At the PET-MAD corrected by r²SCAN+rVV10, by classical dynamics at 300 K level, triclinic BeHPO4·5H2O (P1) (temperature: 800) shows an α$_{L}$(300 K) from MD with a DFT-corrected MLIP of 51.5 10⁻⁶/K.
According to DFT-HSE06, NaAgO (Cmme) has a theoretical smallest direct band-gap energy E$_{g}$,dir of 2.30 eV.
According to r²SCAN+rVV10, monoclinic Tl$_{2}$Pt$_{3}$S$_{4}$ (P2/m) has a G of 20.3 GPa and an elastic modulus of 55.3 GPa.
Experimentally, CuCr2O4 (I41/amd) has a bulk modulus of 152 GPa (powder, 300 K, diamond-cell X-ray diffraction in helium). At the DFT-PBE level, cubic CuCr$_{2}$O$_{4}$ (Fd$\bar{3}$m) shows a bulk elastic modulus of 172 GPa.
According to DFT-HSE06, rhombohedral NaDySe$_{2}$ (R$\bar{3}$m) (remark: 4f levels left out) has a theoretical band gap E$_{g}$ of 2.6 eV.
In the lab, TiSi2 (Fddd) shows a volume of 14.14 Å³/atom (diffraction). According to DFT-r2SCAN, C54 TiSi$_{2}$ has a volume per atom of 14 Å³ per atom.
According to DFT-PBE, cubic TlCdF$_{3}$ (Pm$\bar{3}$m) has a volume per atom of 18 Å³ per atom.
According to HSE06, on the structure from HSEsol, of the electrons alone, at long wavelengths, rhombohedral MgZnBe$_{4}$N$_{4}$ (R3m) has a n (HSE06) of 2.179 and a birefringence Δn calculated with HSE06 of 0.165.
Experimentally, Fe3O4 (magnetite, Fd-3m) has a Curie temperature of 585 °C, or 858 K. According to r²SCAN+U fit to orders, Monte Carlo, tetragonal Fe$_{3}$O$_{4}$ (I4$_{1}$/amd) (transition: Curie) has a T$_{C}$ from J$_{ij}$ fitted to energies of spin configurations of 314 K.
At the DFT-r2SCAN level, SrIrIn4 (Fmmm) (no spin) shows a theoretical band gap E$_{g}$ of 0.0 eV.
At the r²SCAN+rVV10 level, InSiI5 (C2/c) shows a volume per atom of 42 Å³ per atom.
According to DFT-HSE06, Li15Lu16AuO32 (Cm) has a formation enthalpy of -3.0 eV atom⁻¹.
At the DFT-HSE06 level, triclinic NaP$_{2}$N$_{4}$H (P1) shows a volume per atom of 11 Å³ per atom.
According to DFT-HSE06, Ruddlesden-Popper Ba$_{2}$SnO$_{4}$ (I4/mmm) has a theoretical smallest direct band-gap energy E$_{g}$,dir of 4.72 eV.
At the DFT-r2SCAN level, tetragonal TlCrICl$_{2}$ (P4mm) shows a maximum local moment m$_{max}$ of 3.54 μB, a magnetisation μ$_{0M}$ of 0.33 T, a magnitude of the spin polarization at the Fermi level of 100 % and an energy by which FM order is favored over the best competing order of 65.7 meV per magnetic atom.
At the DFT-r2SCAN level, Li2Mn3CuP3 (P-4m2) shows a D$_{calc}$ of 3.98 g/cc, an energy relative to the most stable decomposition products of 13 meV/atom and a cohesive energy E$_{c}$ of 3.62 eV atom⁻¹.